Simulation summary

cesium nonachlorodibismuthate (P321), substitutional antimony on the bismuth site, 1-in-4 replacement by PBEsol+D3(BJ) -> calculated largest gap near EF 2.735 eV, calculated energy gap between occupied and unoccupied states 2.735 eV [expt.: undoped Cs3Bi2Cl9 (Pnma): optical gap 3.28 eV (spectroscopic ellipsometry)]
Zr3O2, (10-11)-oriented slab, thickness ≈ 12 Å, Ti substituted for the outermost Zr by DFT (r2SCAN) -> magnetization M 0.08 μB/atom